Simulation summary

orthorhombic Si4C2ON2 (Pnma) by DFT-r2SCAN => density 2.98 g/cm³, energy above competing phases 101 meV/atom, cohesive energy 6.20 eV/atom
cubic Fe3Rh (Fm-3m), (331) face by DFT-r2SCAN => surface energy 2.5 J/m2
tetragonal Li17MgFe18Se20S16 (I-4) by r2SCAN+rVV10 => density 3.52 g/cm³, energy above competing phases 15 meV/atom, cohesive energy 3.91 eV/atom, states at Fermi level 0.17 per eV per atom
triclinic PrZrCl7 (P-1) by r2SCAN+rVV10 => volume 28 Å³/atom
LiZrON (Cmcm) by AFQMC on cohesion (against r2SCAN+rVV10) => correction by AFQMC to the cohesive energy 0.01 eV per atom
WMo2N3 (Cm) by DFT-r2SCAN => energy of formation -0.5 eV/atom
trigonal YMnScGaO6 (P31m) by DFT-r2SCAN => magnetisation with spins free to turn 0.00 T, net moment per magnetic atom with spins free to turn 0.00 μB
monoclinic LiYTe2 (P2/m) by DFT-r2SCAN => volume 31 Å³/atom
monoclinic TiRuO4 (P2/c) by DFT-r2SCAN => energy of formation -2.1 eV/atom
rhombohedral ScIn3O6 (R3) by DFT-r2SCAN => density 6.45 g/cm³, energy above competing phases 37 meV/atom, cohesive energy 5.14 eV/atom
trigonal Y10TiB16O3 (P-3m1) by DFT-PBEsol => bulk modulus 177 GPa
orthorhombic Cs2CoBr4 (Pnma) by DFT-HSE06 => calculated least direct gap 4.24 eV
hexagonal germanium disulfide (GeS2) (P6222) by DD-r2SCANH with spin-orbit coupling => excess of the least direct gap over the band gap by DD-r2SCANH 0.09 eV
orthorhombic rubidium ferrite (RbFeO2) (P212121) by r2SCAN+U => calculated least direct gap 3.67 eV
Tl2CoF6 (F-43m) by DFT-r2SCAN => density 6.51 g/cm³, energy above competing phases 60 meV/atom, cohesive energy 3.62 eV/atom
SrHfS4 (P21) by DFT-HSE06 => calculated band gap 1.9 eV
trigonal lithium oxide (Li2O) (P-3) by DFT-HSE06 => calculated band gap 6.6 eV; vs expt.: Li2O (Fm-3m): optical gap = 6.6 eV (optical absorption)
tetragonal MnFe4N5 (I-4) by DFT-r2SCAN => energy of formation -0.2 eV/atom
trigonal Ag2Zn (P-3m1), non-spin-polarized by r2SCAN+rVV10 => density 9.75 g/cm³, cohesive energy 2.68 eV/atom, states at Fermi level 0.273 per eV per atom
tetragonal NiCrF7 (I4/m) by r2SCAN+U+rVV10 => volume 12 Å³/atom
orthorhombic Sr12Co5FeGa6As6O18 (C222) by DFT-PBEsol => energy of formation -1.9 eV/atom
hexagonal Sc2CrCo3 (P63/mmc), (10-10) face by r2SCAN+rVV10 => work function 3.4 eV
rhombohedral Ti9N (R-3m) by DFT-r2SCAN (remark: the magnetic order is undecided) => largest atomic moment 0.58 μB, magnetisation 0.00 T, size of the spin polarisation at Fermi level 0.00 %, lead of parallel spins over the best other order -3 meV per magnetic atom
rhombohedral Rb7InGe8Te12 (R3), non-spin-polarized by r2SCAN+rVV10 => density 4.66 g/cm³, cohesive energy 3.02 eV/atom